Simulation summary

r2SCAN+U+rVV10 predicts that Zn2Mo3O8 (P63mc) has an atomic volume of 10.9 Å³ per atom. Experiment gives Zn2Mo3O8 (P63mc) a volume of 10.94 Å³/atom (diffraction).
r2SCAN+rVV10 predicts that orthorhombic KMgCl3 has an atomic volume of 23.4 Å³ per atom.
r²SCAN gives MgRh6Si3Sb (P-6m2, No. 187) an atomic volume of 14.9 Å³ per atom.
r²SCAN gives LiNi3Ga4 (R-3m) an atomic volume of 12.2 Å³ per atom.
r2SCAN+U gives zinc-blende CoO an atomic volume of 11.9 Å³ per atom. In the lab, CoO (Fm-3m) shows a volume of 9.68 Å³/atom (diffraction).
r²SCAN predicts that ErTa3O9 (P2_1/m, No. 11) has an atomic volume of 11.6 Å³ per atom.
r²SCAN predicts that Ti3PN (Cmcm, No. 63) has an atomic volume of 12.6 Å³ per atom.
r²SCAN gives In24V7PO56 (Fmm2) an atomic volume of 11.8 Å³ per atom.
r²SCAN predicts that Ga8Ge (I4/mmm) has an atomic volume of 18.0 Å³ per atom.
r²SCAN predicts that cubic antiperovskite Ca3GeO has an atomic volume of 20.8 Å³ per atom. When it is measured, the volume is 21.14 Å³/atom (diffraction).
optB86b-vdW gives BTe (P6_3/mmc, No. 194) an atomic volume of 20.8 Å³ per atom.
PBEsol predicts that BaRhSb2 (Cmcm, No. 63) has an atomic volume of 26.5 Å³ per atom.